DFT results

Within r2SCAN, the (100) surface of AcZn2VN4 (space group I-42m) (10.7 Å film) is found to have a valence band maximum below the vacuum level of 5.11 eV.

Cadmium on the tin site in PtPd₉Sn₂ (space group P4/mmm, #123) (site fraction 1/4) was studied in HSE06 (remark: doubtful: it includes the strain energy of another functional's geometry), where its substitutional energy equals 0.95 eV.

Within HSE06, Y₃PtPd₂Sn₃ (space group P6̄2m, #189) (remark: doubtful: it includes the strain energy of another functional's geometry) is found to have an enthalpy of formation of -1.16 eV/atom.

In experiments on bulk Pd2Bi (B8_1, P63/mmc), the band gap is 0 eV (a metal, no gap). Pd₂Bi (101̄0) (space group P6̄2m, #189) (thickness t = 13.3 Å) was studied in HSEsol, where its calculated band gap E_g equals 0.00 eV.

W substituting for Mo in Hf2MoFe3 (space group R-3m) (1 in 4) was studied in PBEsol (remark: not the ground state), where its substitutional energy equals -0.06 eV.

Within PBEsol, lithium on the magnesium site in MgPt₆Pd (space group Fm3̄m, #225) (site fraction 1/4) (remark: doubtful) is found to have a substitutional energy of 0.64 eV.

Within PBEsol, a neutral P interstitial in In5AlP3As3 (space group P1) (24-atom cell, from the pure elements) is found to have an energy of formation of 2.09 eV.

YHOSe (space group P21/m) was studied in HISS, where its calculated direct gap E_g,dir equals 4.190 eV.

Within SevenNet-l3i5 (machine-learned potential), TiCoSi₄ (space group R3̄m, #166) is found to have a second-order elastic constant C44 of 73.80 GPa, a polycrystalline Poisson's ratio ν (Hill average) of 0.369, a longitudinal sound velocity v_l (polycrystalline) of 6.356 km s⁻¹, a v_t (polycrystal) of 2.893 km s⁻¹ and a Debye temperature (elastic) of 396.5 K.

Within r2SCAN, gold on the palladium site in VPd₁₂ (space group Im3̄, #204) (site fraction 1/24) is found to have a near-Fermi-level density of states (DOS, window half-width ≈ 0.4 eV) of 1.167 states/eV per atom.

The (11-20) surface of CsKCd2P2 (space group P-3m1) (6.6 Å film) was studied in PBEsol+D3(BJ), where its calculated band gap E_g equals 0.60 eV.

Within r2SCAN, the (010) surface of KGa (space group Pnma) (8.9 Å film) is found to have a specific surface energy of 0.48 J/m².

Within r2SCAN, La4PdSn3 (space group Pmm2) is found to have a near-Fermi-level density of states (DOS, window half-width ≈ 0.4 eV) of 0.797 states/eV per atom.

Within r²SCAN+rVV10, Rb₂CdNiF₆ (space group Fm3̄m, #225) (remark: not the ground state) is found to have a largest single-site spin moment (m_max) of 1.755 Bohr magnetons.

Within r²SCAN+D3(BJ), Ba₃Au₄ (100) (space group Immm, #71) (thickness t = 10.9 Å) is found to have a WF of 2.89 eV.

When AgP2BiSe6 (R-3) is measured, the smallest direct gap is 1.67 eV (at 20 K, by thermoreflectance, on a thin flake). Within HSE06@PBE, a sheet of AgP2BiSe6 (space group R-3) (2 layers) is found to have a calculated direct gap E_g,dir of 2.442 eV.

Within HSE06, Y₈GaSb₃Te₄ (space group R3̄m, #166) is found to have a near-Fermi-level density of states (DOS, window half-width ≈ 0.4 eV) of 0.241 states/eV per atom.

Within PBEsol, a neutral hafnium-on-gallium antisite defect in HfVGaN (space group P3̄m1, #164) (32 atoms per supercell) is found to have a near-Fermi-level density of states (DOS, window half-width ≈ 0.4 eV) of 0.551 states/eV per atom.

Lithium on the palladium site (next to 4 Ag and 8 Pd) in HfPd₆Ag (space group P4/mmm, #123) (site fraction 1/24) was studied in OFR2, where its near-Fermi-level density of states (DOS, window half-width ≈ 0.4 eV) equals 0.732 states/eV per atom.

Tellurium on the phosphorus site (site 3 of 3) in Na₂Ge₃P₃ (space group P1̄, #2) (site fraction 1/18) was studied in r2SCAN, where its lattice parameter a equals 3.630 Å, its cell parameter along the b axis equals 9.110 Å, its c-axis lattice parameter equals 11.35 Å, its average distance from the impurity site to the 3 nearest atoms equals 2.706 Å and its change in average atomic volume equals 1.383 %.

Bismuth on the germanium site in perovskite-type CdGeO₃ (site fraction 1/8) was studied in r²SCAN+rVV10, where its total spin magnetic moment of the cell equals 0.926 Bohr magnetons and its largest single-site spin moment (m_max) equals 0.146 Bohr magnetons.

Within PET-OMat-S (machine-learned potential), ScIrCoIn (110) (space group F4̄3m, #216) (thickness t = 6.7 Å) is found to have a specific surface energy of 1.48 J/m².

Within rVV10, zinc on the aluminum site in GaAl₂P₂Sb (space group I4̄m2, #119) (site fraction 1/10) (remark: doubtful) is found to have a total spin magnetic moment of the cell of 0.249 Bohr magnetons and a largest single-site spin moment (m_max) of 0.027 Bohr magnetons.

Within r²SCAN+rVV10, a neutral nickel-site vacancy in Ba₂RhNi (space group R3m, #160) (relative to the pure elements, supercell of 28 atoms) (remark: doubtful: it includes the strain energy of another functional's geometry) is found to have an energy of formation of 0.88 eV.